With DFT-PBEsol, we obtain for a neutral B monovacancy in NbTiB<sub>4</sub> in P-3m1 (54-atom cell, from the pure elements) a defect formation energy of 1.56 eV.
Calculations on delafossite CoPdO<sub>2</sub> with DFT-PBE yield an atomic volume of 10.6 A^3/atom.
Calculations on the (10-10) surface of PtPdSi in P-62m (22.4 Å film) with DFT (r2SCAN) yield a WF of 4.86 eV.
Calculations on BiAlCu<sub>6</sub> in P-6m2 with AM05 yield a mean density of states in a window of roughly ±0.4 eV centred on E<sub>F</sub> of 0.312 states/eV per atom.
Calculations on In3PAsSb in Cm with DFT-PBE (remark: doubtful: it includes the strain energy of another functional's geometry) yield a ΔH<sub>f</sub> of -0.18 eV per atom.
Calculations on a (110)-oriented surface of InYN<sub>2</sub> in P4/mmm (9.5 Å film) with DFT-PBEsol yield a surface energy per unit area of 0.93 J/m².
Calculations on a Co atom occupying a Ni lattice site (next to 3 In, 2 Ni and 3 Sb) in In<sub>2</sub>Ni<sub>3</sub>Sb<sub>2</sub> in Cm (6.67% Co) with DFT-PBE yield a lattice parameter a of 12.39 Å, a unit cell dimension b of 4.065 Å, a unit-cell edge length c of 5.293 Å, an avg. dopant–NN distance (8 neighbors) of 2.647 Å and a per-atom volume change ΔV/V<sub>0</sub> of -0.085 %.
Calculations on a neutral Mg-on-S antisite defect in α-MgSO<sub>4</sub> (36-atom cell, from the pure elements) with DFT (r2SCAN) (remark: doubtful: the run may have ended in a false, metastable or unconverged electronic or spin state) yield a defect formation energy of 7.12 eV.
Calculations on Zn<sub>5</sub>Mg<sub>3</sub>Se<sub>6</sub>Te<sub>2</sub> in P1 with PET-OMat-S+D3(BJ) (machine-learned potential) yield a bulk elastic modulus of 52 GPa.
With DFT (r2SCAN), we obtain for Al<sub>6</sub>Ga<sub>3</sub>InSc<sub>2</sub>P<sub>12</sub> in P1 (remark: doubtful: it includes the strain energy of another functional's geometry) a ΔH<sub>f</sub> of -0.67 eV per atom.
Calculations on a (110)-oriented surface of chalcopyrite InCuS<sub>2</sub> in I-42d (9.7 Å film) with HSE03 yield an ionization energy of 5.69 eV. In the lab, InCuS2 (I-42d) shows an ionisation energy of 5.05 eV.
Calculations on a two-dimensional (2D) nanosheet of MgH<sub>4</sub>ZnO<sub>4</sub> in P2/m (1 layer) with MACE-MPA-0+D3(BJ) (machine-learned potential) yield a cleavage energy E<sub>cl</sub> of 0.41 J/m².
With DFT-PBEsol, we obtain for a (0 1 0) slab of Al2InGaTe3Se in Immm, No. 71 (t_film = 8.8 Å) a surface energy per unit area of 0.33 J/m².
Calculations on AlB2-type YB2 in P6/mmm with PET-OMAD-S (machine-learned potential) yield an atomic volume of 11.8 A^3/atom. In experiments on it, the volume is 11.98 Å³/atom (diffraction).
Calculations on WMo3Te8 in P-6m2 with hybrid DFT (HSE06) yield a computed largest E<sub>g</sub> near the Fermi energy of 1.142 eV and a computed HOMO-LUMO energy gap ΔE<sub>HL</sub> of 1.142 eV.
With DFT (LDA), we obtain for a (001) film of In (about 13 Å thick, with Ag for the outermost In) (remark: doubtful) a mean density of states in a window of roughly ±0.2 eV centred on E<sub>F</sub> of 0.342 states/eV per atom.
With BLYP, we obtain for a (100)-oriented surface of Al<sub>2</sub>ZnNi in P2<sub>1</sub>/m (12.4 Å film) a WF of 3.40 eV.
Calculations on ordered Cs<sub>0.5</sub>Rb<sub>0.5</sub>Cl in P4/mmm with CHGNet 0.3.0 (machine-learned potential) yield an atomic volume of 41.0 A^3/atom.
Calculations on substitutional Sb in trigonal Se in P3<sub>2</sub>21 (under +1.6% of biaxial strain in the (0001) plane, 11.1% Sb) with DFT (r2SCAN) yield a computed HOMO-LUMO energy gap ΔE<sub>HL</sub> of 0.000 eV.
With DFT-PBEsol, we obtain for a Sb atom occupying a Se lattice site in a sheet of ordered InSe<sub>0.5</sub>S<sub>0.5</sub> (1 in 8) (remark: doubtful) an ionization energy of 5.75 eV.
Calculations on O3I in P-1 with SevenNet-l3i5 (machine-learned potential) (remark: doubtful: it includes the strain energy of another functional's geometry) yield a ΔH<sub>f</sub> of -0.12 eV per atom.
With DFT-PBE, we obtain for a neutral Al vacancy (site 2 of 3) in LuAl3O6 in R3 (40-atom cell) a net spin magnetisation per cell of 3.001 Bohr magnetons and a largest on-site spin moment of 0.311 Bohr magnetons.
Calculations on a Zn atom occupying a Mn lattice site in Ni<sub>2</sub>MnMg<sub>3</sub> in Fd-3m (1 in 4) with PET-OMat-S (machine-learned potential) yield a substitution energy E<sub>sub</sub> of -0.40 eV.
Calculations on a neutral Al-on-vanadium antisite defect in 211 MAX phase AlV<sub>2</sub>C (32-atom cell) with DFT-PBEsol yield a mean density of states in a window of roughly ±0.4 eV centred on E<sub>F</sub> of 0.514 states/eV per atom.